First-principles data

## triclinic C18H22Al2O4Se2 (P-1, triclinic), at 3 GPa
rVV10 results
V/N: 9.2 A^3/atom
observed: C18H22Al2O4Se2 (P-1) at ambient pressure: volume = 11.39 Å³/atom (163 K, diffraction)

## rhombohedral Cl3RbSr (R-3, rhombohedral)
DFT-PBEsol results
V/N: 35.3 A^3/atom

## monoclinic Al3MgSr2 (Cm, monoclinic)
DFT-r2SCAN results
V/N: 26.9 A^3/atom
observed: Al3MgSr2 (P63/mmc): volume = 29.69 Å³/atom (293 K, diffraction)

## Zn3Hg5Se4Te4 (P3m1), Cm order with 50% unlike pairs
DFT-r2SCAN results
V/N: 29.9 A^3/atom

## chalcopyrite-type Sb2SnZn, +0.8% uniaxial strain along [110]
PET-MAD-S 1.6 (machine-learned potential) results
V/N: 31.5 A^3/atom

## S (P3221), +3% biaxial strain in the (11-20) plane
r2SCAN+D3(BJ) results
V/N: 24.8 A^3/atom
observed: unstrained S (Fddd): volume = 25.52 Å³/atom (diffraction)

## TaNbCo4 (P63mc)
MACE-MPA-0 (machine-learned potential) results
V/N: 12.8 A^3/atom

## NbIr2Al3 (P4/mmm)
DFT-r2SCAN results
V/N: 14.5 A^3/atom